Simulation summary

* hexagonal Sm₆Ni₁₅Sb₁₀ in P6₃/m, no. 176: r2SCAN+rVV10 volume 18.1 Å^3/atom
* monoclinic MgAl₂HfN₄ in Pc, no. 7: HSEsol volume 11.8 Å^3/atom
* hexagonal Ba₅AgP₃ in P6₃/mcm, no. 193: r2SCAN volume 33.7 Å^3/atom
* tetragonal BiAl₂Se₄ in P4/nnc, no. 126: r2SCAN+rVV10 volume 27.0 Å^3/atom
* rhombohedral Ti₃Mn₄Co₅Ge₄ in R3m, no. 160: r2SCAN volume 12.1 Å^3/atom
* monoclinic Si₃B₁₁ in Cm, no. 8: r2SCAN volume 9.8 Å^3/atom
* monoclinic LiCu₂Mn₆Te₉ in Cm, no. 8: PBEsol volume 27.4 Å^3/atom
* rhombohedral Ba₃Ir₂O₉ in R3̄c, no. 167: r2SCAN volume 14.6 Å^3/atom
* orthorhombic CaO in Cmcm, no. 63: HSE06 volume 14.5 Å^3/atom; vs measured: CaO (Fm-3m): volume = 13.97 Å³/atom (293 K, diffraction)
* orthorhombic CsCuO in Cmce, no. 64: r2SCAN+U volume 24.3 Å^3/atom; vs measured: CsCuO (Ama2): volume = 25.60 Å³/atom (diffraction)
* ScMgBe2B8 in Amm2: r2SCAN volume 8.4 Å^3/atom
* C11b WSi₂: r2SCAN+rVV10 volume 13.3 Å^3/atom; vs measured: volume = 13.48 Å³/atom (diffraction)
* TiNiPt2 in P4/mmm: r2SCAN volume 13.9 Å^3/atom
* Ti2Ru4BeSi in I41/amd: r2SCAN volume 13.0 Å^3/atom
* monoclinic Mg₁₀N in C2/m, no. 12: r2SCAN volume 20.4 Å^3/atom
* monoclinic Dy₄CrMn₃BeB₁₅ in Pm, no. 6: r2SCAN volume 9.8 Å^3/atom
* orthorhombic MnGaO₃ in Pmma, no. 51: HSE06 volume 11.1 Å^3/atom
* orthorhombic WSb₂O₆ in Pmn2₁, no. 31: r2SCAN volume 14.4 Å^3/atom; vs measured: WSb2O6 (P-1): volume = 14.04 Å³/atom (295 K, diffraction)
* tetragonal Sn₈Ge₃Si in P4̄, no. 81: r2SCAN volume 31.6 Å^3/atom
* tetragonal Ga₄SnTe₉ in P4, no. 75: r2SCAN+rVV10 volume 31.6 Å^3/atom
* Li3Ge in P63/mcm: r2SCAN volume 16.8 Å^3/atom
* rhombohedral YSnGeSi₆O in R3̄m, no. 166: r2SCAN volume 20.6 Å^3/atom
* orthorhombic ordered Sb₂Te₀.₅S₂.₅ in Pmn2₁, no. 31: r2SCAN+D4 volume 27.4 Å^3/atom
* orthorhombic Cu₃O₄ in Cmmm, no. 65: r2SCAN+U volume 12.5 Å^3/atom
* tetragonal Pd₄Cu₃H₃ in I4mm, no. 107: r2SCAN+rVV10 volume 10.1 Å^3/atom
* rhombohedral ordered Cu₁₀Ge₁.₅Si₁.₅ in R3m, no. 160: r2SCAN volume 12.1 Å^3/atom
* Tl2AlTi(AsO4)3 in P213: r2SCAN volume 13.6 Å^3/atom
* orthorhombic Mg₄NiSb in Cmce, no. 64: r2SCAN volume 20.8 Å^3/atom
* Ba2SbBr in Fd-3m: r2SCAN+rVV10 volume 42.0 Å^3/atom
* monoclinic Cs₂CdGeTe₄ in C2/c, no. 15: r2SCAN+rVV10 volume 41.4 Å^3/atom
* Cu14GaGe in Amm2: r2SCAN volume 11.9 Å^3/atom
* tetragonal Y₅Ni₄AuSnSb₄ in I4̄, no. 82: r2SCAN volume 22.0 Å^3/atom